First-principles data

When Cs2SeBr3I3 [R3m] is calculated with PBEsol, the formation energy per atom is -1.03 eV/atom.
We ran r²SCAN0 on TiNa₂O₃ [C2/c, No. 15] (uniaxially strained by +1% along [001], zero transverse strain) and found that its calculated minimum direct energy gap is 6.169 eV.
We ran PBE on Cu₅Na₃O₄ [Cm, No. 8] and found that its volume is 14.4 Å³ per atom.
We ran BLYP on CuAl [P4/mmm, No. 123] and found that its electronic density of states near the Fermi level (within about 0.2 eV) is 0.324 states/eV per atom and its mean Fermi speed is 10.11 10⁵ m/s.
We ran MACE-MPA-0 (machine-learned potential) on SnTiPb₂O₆ [Pmm2, No. 25] (remark: without LO-TO splitting) and found that its highest-frequency Γ mode without LO–TO splitting is 701 1/cm.
We ran PBE on metallic silver (Ag) [Fm3̄m, No. 225] and found that its electronic density of states near the Fermi level (within about 0.2 eV) is 0.275 states/eV per atom, its mean Fermi speed is 13.95 10⁵ m/s, its Voigt–Reuss–Hill shear modulus is 27.49 GPa, its VRH-averaged elastic modulus E is 74.91 GPa, its stiffness matrix element C11 is 110.4 GPa and its stiffness matrix element C12 is 80.77 GPa. When it is measured, the shear modulus is 30 GPa (bulk), the Young's modulus is 79 GPa (polycrystal, 291 K, worked, static or longitudinal vibrations), the C11 is 124 GPa (A1, single crystal, 298 K, adiabatic) and the C12 is 92 GPa (cubic, 298 K).
When MoZr₃C₄ [C2/m, No. 12] (uniaxially strained by +4.5% along [001], zero transverse strain) is calculated with MACE-MPA-0 (machine-learned potential), the energy difference ΔE with respect to the unstrained lattice is 35.65 meV per atom and the σ_uniaxial (tensile > 0) is 18.90 GPa.
We ran PBE on BaTi3O6 [P4/mmm] (at 3 GPa) and found that its magnetization M is 0.17 μB/atom.
We ran rev-vdW-DF2 on CdTeMoO₆ [P4̄2₁m, No. 113] (-1.5% (001) biaxial strain) and found that its volume is 13.9 Å³ per atom. As measured, unstrained CdTeMoO6 (P-421m) has a volume of 14.07 Å³/atom (293 K, diffraction).
When a sheet of HAlO₂ (uniaxial strain of +2.4% in the sheet plane, transverse to the shortest primitive vector, no Poisson relaxation) is calculated with r²SCAN+D4, the E_vac − E_VBM is 6.15 eV.
When ordered FeS₀.₅Se₀.₅ [P6̄m2, No. 187] (under 6 GPa) is calculated with PET-OMAD-S (machine-learned potential), the volume is 12.3 Å³ per atom.
When cubic K3Bi [Fm-3m] (+2% uniaxial strain along [110], other dimensions held) is calculated with r²SCAN (remark: without LO-TO splitting), the highest-frequency Γ mode without LO–TO splitting is 112 1/cm.